Simulation summary

vdW-DF2 predicts that double perovskite tricalcium tungstate has an atomic volume of 14 A^3/atom. Experimentally, Ca3WO6 (P21/c) has a volume of 12.91 Å³/atom (diffraction).